Within DFT-PBEsol, tetragonal PdCu₄ [I4/m, #87] (under uniaxial strain of +2.25% in the [001] direction, other dimensions fixed) (remark: without LO-TO splitting) is found to have a highest-frequency Γ mode without LO–TO splitting of 222 cm^-1. Within hybrid DFT (HSE06), rhombohedral ordered IrSbSe₀.₇₅S₀.₂₅ [R3, #146] (at the lattice parameters of Ir₄Bi₄Se₃S) (remark: without LO-TO splitting) is found to have a highest-frequency Γ mode without LO–TO splitting of 319 cm^-1. Within DFT (r2SCAN), tetragonal Ba₂PtSe [P4/mmm, #123] (remark: without LO-TO splitting) is found to have a highest-frequency Γ mode without LO–TO splitting of 131 cm^-1. Within DFT-PBEsol, tetragonal YTiInAl [P4mm, #99] (remark: not the ground state; without LO-TO splitting) is found to have a highest-frequency Γ mode without LO–TO splitting of 261 cm^-1. SrCaZn2Cl8 [I-4] (+5.4% shear strain between [001] and [110]) was studied in DFT (r2SCAN) (remark: without LO-TO splitting), where its highest-frequency Γ mode without LO–TO splitting equals 294 cm^-1. Within DFT-PBEsol, Al5Ge [Cmmm] (remark: without LO-TO splitting) is found to have a highest-frequency Γ mode without LO–TO splitting of 306 cm^-1. Within SevenNet-0 (machine-learned potential), orthorhombic ordered In₀.₈Al₀.₂P₀.₆Sb₀.₄ [Imm2, #44] (P = 6 GPa) (remark: without LO-TO splitting) is found to have a highest-frequency Γ mode without LO–TO splitting of 418 cm^-1. Measurements on unstrained Li2O (antifluorite, Fm-3m) find a highest zone-centre phonon of 520 cm⁻¹ (powder, Raman spectroscopy). antifluorite dilithium oxide ([001] axis strained uniaxially by +1.5%) was studied in BEEF-vdW (remark: without LO-TO splitting), where its highest-frequency Γ mode without LO–TO splitting equals 605 cm^-1. Within DFT-PBEsol, Mn2Fe2HfZrSi4 [C222] (remark: without LO-TO splitting) is found to have a highest-frequency Γ mode without LO–TO splitting of 514 cm^-1. Within MACE-MPA-0 (machine-learned potential), tetragonal Sc₄AgZn [P4/mmm, #123] (remark: without LO-TO splitting) is found to have a highest-frequency Γ mode without LO–TO splitting of 170 cm^-1. NbNi2 [P6/mmm] was studied in DFT (LDA) (remark: without LO-TO splitting), where its highest-frequency Γ mode without LO–TO splitting equals 285 cm^-1. Within DFT (r2SCAN), orthorhombic YLu₃Zr₂P₆ [Amm2, #38] ((010) in-plane biaxial strain of -1.5%) (remark: without LO-TO splitting) is found to have a highest-frequency Γ mode without LO–TO splitting of 370 cm^-1. MgGeP2 [I-42d] (+2.25% shear strain between [100] and [001]) was studied in DFT (r2SCAN) (remark: without LO-TO splitting), where its highest-frequency Γ mode without LO–TO splitting equals 389 cm^-1. tetragonal Ti₂Ni [I4/mmm, #139] was studied in PET-OMAD-S (machine-learned potential) (remark: without LO-TO splitting), where its highest-frequency Γ mode without LO–TO splitting equals 319 cm^-1. monoclinic ordered CaGe₂As₀.₅P₁.₅ [Pm, #6] was studied in rVV10 (remark: without LO-TO splitting), where its highest-frequency Γ mode without LO–TO splitting equals 293 cm^-1. Experiment gives unstrained BeO (bromellite, P63mc) a highest zone-centre phonon of 1097 cm⁻¹ (Raman). α-beryllium monoxide ([0001] axis strained uniaxially by -1.5%) was studied in DFT (r2SCAN) (remark: without LO-TO splitting), where its highest-frequency Γ mode without LO–TO splitting equals 895 cm^-1. When GaSe0.75S0.25 (alloy, P-6m2) is measured, the highest zone-centre phonon is 324.9 cm⁻¹ (300 K, Raman scattering). monoclinic ordered GaSe₀.₇₅S₀.₂₅ [Cm, #8] was studied in rVV10 (remark: without LO-TO splitting), where its highest-frequency Γ mode without LO–TO splitting equals 304 cm^-1. Within hybrid DFT (HSE06), orthorhombic CoPdAgIn [Pmmm, #47] (remark: without LO-TO splitting) is found to have a highest-frequency Γ mode without LO–TO splitting of 188 cm^-1. Within MACE-MPA-0 (machine-learned potential), orthorhombic TaPt [Pmma, #51] ([001] axis strained uniaxially by +1%) (remark: without LO-TO splitting) is found to have a highest-frequency Γ mode without LO–TO splitting of 141 cm^-1. orthorhombic BFCl₂ [Cmcm, #63] (P = 3 GPa) was studied in r2SCAN+D3(BJ) (remark: without LO-TO splitting), where its highest-frequency Γ mode without LO–TO splitting equals 1274 cm^-1. Within DFT (r2SCAN), tetragonal ordered Hg₀.₅Zn₀.₅SnSb₂ [I4̄, #82] (shear strain of +1.5% between the [110] and [001] directions) (remark: without LO-TO splitting) is found to have a highest-frequency Γ mode without LO–TO splitting of 187 cm^-1. Within PET-OMat-S (machine-learned potential), rhombohedral Ni₅AuSn₆ [R3̄, #148] (P = 4 GPa) (remark: without LO-TO splitting) is found to have a highest-frequency Γ mode without LO–TO splitting of 264 cm^-1. hexagonal Sc₂SbBi [P6₃/mmc, #194] (P = 1.5 GPa) was studied in hybrid DFT (HSE06) (remark: without LO-TO splitting), where its highest-frequency Γ mode without LO–TO splitting equals 266 cm^-1. tetragonal RbCaH₂F [P4/mmm, #123] was studied in hybrid DFT (HSE06) (remark: without LO-TO splitting), where its highest-frequency Γ mode without LO–TO splitting equals 1114 cm^-1. LiCa2PSe [P4/mmm] (-1.5% biaxial strain in the (001) plane) was studied in DFT-PBEsol (remark: without LO-TO splitting), where its highest-frequency Γ mode without LO–TO splitting equals 714 cm^-1. Sr2RhAuN [P4/mmm] was studied in PET-OMat-S (machine-learned potential) (remark: without LO-TO splitting), where its highest-frequency Γ mode without LO–TO splitting equals 738 cm^-1. Hf2Sn [Cmmm] (+2% biaxial strain in the (100) plane, other dimensions held) was studied in PET-OMat-S (machine-learned potential) (remark: without LO-TO splitting), where its highest-frequency Γ mode without LO–TO splitting equals 156 cm^-1. cubic TiIrCoAl [F4̄3m, #216] (P = 12 GPa) was studied in DFT-PBEsol (remark: without LO-TO splitting), where its highest-frequency Γ mode without LO–TO splitting equals 359 cm^-1. SrCaMgGa [F-43m] was studied in DFT-PBEsol (remark: without LO-TO splitting), where its highest-frequency Γ mode without LO–TO splitting equals 192 cm^-1. Within DFT-PBEsol, KLuO2 [P63/mmc] (+6.75% shear strain between [1-100] and [11-20]) (remark: without LO-TO splitting) is found to have a highest-frequency Γ mode without LO–TO splitting of 501 cm^-1. tetragonal Pd₄S (tetrapalladium sulfide) [P4̄2₁c, #114] ([100] axis strained uniaxially by +1.2%) was studied in DFT (r2SCAN) (remark: without LO-TO splitting), where its highest-frequency Γ mode without LO–TO splitting equals 309 cm^-1. In the lab, unstrained TiO2 (rutile, P42/mnm) shows a highest zone-centre phonon of 826 cm⁻¹ (Raman). Within DFT (r2SCAN), baddeleyite-type titanium(IV) oxide (ε_biax = +3% in the (001) plane, all other strains zero) (remark: without LO-TO splitting) is found to have a highest-frequency Γ mode without LO–TO splitting of 765 cm^-1.